First-principles data

According to PBEsol+DMFT, PtPd$_{3}$Ni$_{4}$ (No. 139) (+1.5% biaxial strain in the (001) plane) has a largest long-lived d-shell local moment in the paramagnetic state of 0.508 Bohr magnetons, a maximum instantaneous local moment of a d shell of 1.061 Bohr magnetons and an effective mass enhancement of 2.156.
At the DFT-PBEsol level, indium orthotantalate (InTaO$_{4}$) (No. 36) shows an average electron effective mass of 0.46 m_e.
At the vdW-DF-C09 level, silicon(IV) fluoride (SiF$_{4}$) (No. 15) (-1% biaxial strain in the (001) plane) shows an atomic volume of 11.6 Å³ per atom. Experimentally, unstrained SiF4 (I-43m) has a volume of 15.83 Å³/atom (diffraction).
At the GAM level, Pb3S2Se (C2/c) shows a calculated E$_{g}$ (direct) of 0.867 eV.